First-principles data

Ag2 H4 Pd1 (I4/mmm)
functional: DFT (PBE)
near-Fermi-level density of states (DOS, window half-width ≈ 0.2 eV): 0.042 states/eV per atom

As2 Mn1 Ni1 Sr1 (I-4m2)
functional: DFT (PBEsol)
near-Fermi-level density of states (DOS, window half-width ≈ 0.2 eV): 0.608 states/eV per atom
near-EF spin polarization: 37.48 %
largest local spin magnetic moment μ_spin: 2.806 μB

Mo2 Re1 Te8 W1, two-dimensional structure
functional: DFT (PBEsol)
near-Fermi-level density of states (DOS, window half-width ≈ 0.2 eV): 0.334 states/eV per atom
near-EF spin polarization: 6.65 %
largest local spin magnetic moment μ_spin: 0.235 μB

face-centered cubic Co, +1.5% uniaxial strain along [111], other dimensions held
functional: DFT (PBE)
near-Fermi-level density of states (DOS, window half-width ≈ 0.2 eV): 1.187 states/eV per atom
⟨vF⟩: 3.696 10⁵ m/s
near-EF spin polarization: -74.01 %
largest local spin magnetic moment μ_spin: 1.745 μB
strain-induced change in total energy: 3.191 meV atom⁻¹
uniaxial stress (tension positive): 5.977 GPa
measured: Co (cubic close-packed (fcc), nanocrystalline, Fm-3m): ordered moment = 1.8 μB (film, 21.6 nm, for Co, 300 K, SQUID magnetometry)

MnBi (P63/mmc), -1.2% biaxial strain in the (0001) plane
functional: DFT (PBEsol)
near-Fermi-level density of states (DOS, window half-width ≈ 0.2 eV): 0.506 states/eV per atom
⟨vF⟩: 5.427 10⁵ m/s
near-EF spin polarization: 1.23 %
largest local spin magnetic moment μ_spin: 3.248 μB
mean in-plane stress σ∥ (positive = tensile): -1.506 GPa
measured: unstrained MnBi (NiAs type, P63/mmc): ordered moment = 3.8 μB (powder, for Mn, 293 K, magnetic form factor extrapolated to zero scattering vector, neutron diffraction)

Al2 Nb1 (I4/mmm), on the lattice of MoAl2
functional: DFT (PBE)
near-Fermi-level density of states (DOS, window half-width ≈ 0.2 eV): 1.046 states/eV per atom
⟨vF⟩: 3.313 10⁵ m/s

Fe (Fm-3m)
functional: DFT (PBEsol)
remark: doubtful
near-Fermi-level density of states (DOS, window half-width ≈ 0.2 eV): 1.597 states/eV per atom
⟨vF⟩: 3.785 10⁵ m/s
GH: 196.8 GPa
polycrystalline Young's modulus (Hill): 488.8 GPa
second-order elastic constant C11: 472.1 GPa
second-order elastic constant C12: 237.9 GPa
measured: Fe (Im-3m): Young's modulus = 210 GPa (welded); Fe (bcc, Im-3m): shear modulus = 81.6 GPa

C3 Ge2 Sn5 (P3m1)
functional: RPBE
near-Fermi-level density of states (DOS, window half-width ≈ 0.2 eV): 0.220 states/eV per atom

Sb1 Sn1 (Pmna), -3% biaxial strain in the (001) plane
functional: DFT (PBE)
remark: doubtful: the k-mesh, or the interpolation on it, may be too coarse
near-Fermi-level density of states (DOS, window half-width ≈ 0.2 eV): 0.505 states/eV per atom

SrScB4C4 (P4/m), -3% uniaxial strain along [110]
functional: DFT (PBEsol)
near-Fermi-level density of states (DOS, window half-width ≈ 0.2 eV): 0.115 states/eV per atom
strain-induced change in total energy: 12.66 meV atom⁻¹
uniaxial stress (tension positive): -13.26 GPa

Al1 Co2 Ni1 (C2/m)
functional: DFT (PBE)
near-Fermi-level density of states (DOS, window half-width ≈ 0.2 eV): 1.239 states/eV per atom
⟨vF⟩: 2.210 10⁵ m/s
near-EF spin polarization: -62.76 %
largest local spin magnetic moment μ_spin: 1.382 μB

Cu3 Sn1 (Pmmn), at 9 GPa
functional: PBE+SOC
near-Fermi-level density of states (DOS, window half-width ≈ 0.2 eV): 0.259 states/eV per atom